When Ru2MoTi3 (space group P4/mmm, No. 123) is calculated with PET-OMat-S (machine-learned potential), the lowest optical phonon at the zone centre (negative if imaginary) is 94.57 cm⁻¹.

We ran DFT (PBEsol) on V3Si (space group Pm-3m) and found that its volume is 12.8 Å³/atom. Experimentally, V3Si (Pm-3n) has a volume of 13.03 Å³/atom (diffraction).

We ran DFT (PBEsol) on Nb3Ni (space group Pm-3n) and found that its bulk modulus is 198 GPa.

We ran r2SCAN meta-GGA on GaAl2P3 (space group P3m1, No. 156) and found that its density is 2.938 g/cm³, its mean distance to the nearest neighbour is 2.365 Å, its lattice constant a is 3.865 Å, its lattice constant c is 9.464 Å and its mean distance from the Ga site to its 4 nearest neighbours is 2.367 Å.

We ran DFT (PBEsol) on BaSbH (space group R3m, No. 160) and found that its elastic constant C33 is 34.70 GPa, its elastic constant C44 is 21.38 GPa, its Poisson's ratio (Hill average) is 0.279, its longitudinal speed of sound in a polycrystal is 3.031 km/s, its transverse speed of sound in a polycrystal is 1.679 km/s and its elastic Debye temperature is 181.3 K.

We ran GLLB-SC on ZrSnF6 (space group Fm-3m, No. 225) and found that its calculated band gap is 7.03 eV.

We ran r2SCAN meta-GGA on ZrHf3N3 (space group R3m, No. 160) (remark: without LO-TO splitting) and found that its top optical phonon is 554 cm-1.

When MgKRbGeO4 (space group I-4, No. 82) is calculated with DFT (PBEsol), the elastic constant C33 is 55.08 GPa, the elastic constant C44 is 22.40 GPa, the highest zone-centre vibration of the computed cell is 772.5 cm⁻¹, the energy of mixing from K2MgGeO4 and Rb2MgGeO4 in the I-4 structure is 10.28 meV/atom, the Poisson's ratio (Hill average) is 0.340 and the longitudinal speed of sound in a polycrystal is 4.803 km/s.